Compound & Symmetry & Method & Enthalpy of formation [eV atom⁻¹] & experimental value \\
\hline
cubic Ho3SnN & Pm-3m, No. 221 & r2SCAN+rVV10 & -1.26 & - \\
tetragonal ordered Hg0.5Zn0.5Se & P-4m2, No. 115 & r2SCAN+rVV10 & -0.51 & - \\
KLiSi2O5 & P21 & DFT-r2SCAN & -2.80 & - \\
rhombohedral CaGeF6 & R-3, No. 148 & DFT-r2SCAN & -3.30 & - \\
monoclinic strontium orthogermanate & P2_1/c, No. 14 & r2SCAN+rVV10 & -2.81 & - \\
cubic MnNi2As & Fm-3m, No. 225 & DFT-r2SCAN & -0.18 & - \\
rhombohedral CdNi2TeO6 & R3, No. 146 & r2SCAN+U & -1.30 & - \\
ErMn3Fe3Sn6 & P6mm & DFT-r2SCAN & -0.12 & - \\
orthorhombic Mn2Pd5Zn & Pbam, No. 55 & DFT-r2SCAN & -0.50 & - \\
orthorhombic CuScSnS3 & Pnma, No. 62 & DFT-HSE06 & -1.09 & - \\
tetragonal zircon bismuth vanadate & - & DFT-r2SCAN & -2.12 & - \\
Cu2Sb & P4/nmm & DFT-PBEsol & 0.01 & formation enthalpy = -12 kJ/mol (thermochemical compilation) \\
KAu3Sn3 & Pmmn & DFT-r2SCAN & -0.27 & - \\
Ca2GaSnN & P4/mmm & DFT-HSE06 & -0.51 & - \\
Sc2TeI2 & R-3m & r2SCAN+D4 & -1.32 & - \\
ullmannite-type IrSbSe & P213 & DFT-r2SCAN & -0.55 & - \\